{"formula": "rhombohedral Sr2ScWO6", "sg": "R-3, no. 148", "xc": "r²SCAN+U", "maximum local moment m_max [Bohr magnetons]": 0.43, "magnetization [T]": 0.00, "lowest energy among non-FM spin configurations, referenced to FM [meV per magnetic atom]": -2}
{"formula": "(1 0 3) orthorhombic BiIn2Te3 surface", "sg": "Immm, no. 71", "xc": "r²SCAN+rVV10", "workfunction [eV]": 4.33}
{"formula": "perovskite CaNbO3", "case": "interstitial nitrogen", "xc": "r²SCAN", "excess volume of the cell with one added N atom over the pristine cell [Å^3]": 3.7, "change in total cell magnetisation on addition of one nitrogen atom [Bohr magnetons]": 0.32}
{"formula": "hexagonal CoNb3Se8", "sg": "P-6m2, no. 187", "xc": "r²SCAN+rVV10", "remark": "the magnetic order is undecided", "magnetization M [μB per atom]": 0.00}
{"formula": "Sc8ZrN6", "sg": "C2/m", "xc": "r²SCAN", "shear modulus G [GPa]": 100, "Young's modulus (Y) [GPa]": 242}
{"formula": "γ-calcium orthogermanate", "measured": "volume 14.46 Å³/atom (295 K, diffraction)", "xc": "r²SCAN", "cell volume per atom [Å³/atom]": 14.4}
{"formula": "hexagonal Nb2InB", "sg": "P63/mmc, no. 194", "xc": "r²SCAN+rVV10", "shear modulus G [GPa]": 96, "Young's modulus (Y) [GPa]": 239}
{"formula": "monoclinic Ag2MgMnO4", "sg": "P2/m, no. 10", "xc": "r²SCAN+U", "bulk modulus K [GPa]": 143}
{"formula": "SmCu4Be", "sg": "P-6m2", "xc": "r²SCAN", "remark": "4f moments left out", "magnetization M [μB per atom]": 0.00}
{"formula": "HgIn4Te2Se", "sg": "P2/m", "case": "(10-1) surface", "xc": "r²SCAN+rVV10", "surface energy γ [J/m²]": 0.40}
{"formula": "orthorhombic Hf2GeSi3", "sg": "C2221, no. 20", "xc": "r²SCAN", "bulk modulus K [GPa]": 137}
{"formula": "monoclinic Mg2ZnS3", "sg": "Cc, no. 9", "xc": "a hybrid's calculation of manganese's light (HSE06 ΔSCF on r²SCAN+U's structure, scaled to measurement)", "emission energy Eem of Mn²⁺ [eV]": 2.181}
{"formula": "hexagonal Ti3Ir2In3", "sg": "P-62m, no. 189", "xc": "r²SCAN", "bulk modulus K [GPa]": 150}
{"formula": "orthorhombic PbTm2Se4", "sg": "Pnma, no. 62", "xc": "r²SCAN+rVV10", "remark": "4f levels left out", "calculated band gap Eg [eV]": 2.24}
{"formula": "orthorhombic Ni3O4", "sg": "Cmmm, no. 65", "xc": "r²SCAN+U", "maximum local moment m_max [Bohr magnetons]": 1.66, "magnetization [T]": 0.00, "lowest energy among non-FM spin configurations, referenced to FM [meV per magnetic atom]": -105}
{"formula": "orthorhombic Sc3MnC3", "sg": "Cmcm, no. 63", "xc": "r²SCAN", "cell volume per atom [Å³/atom]": 13.2}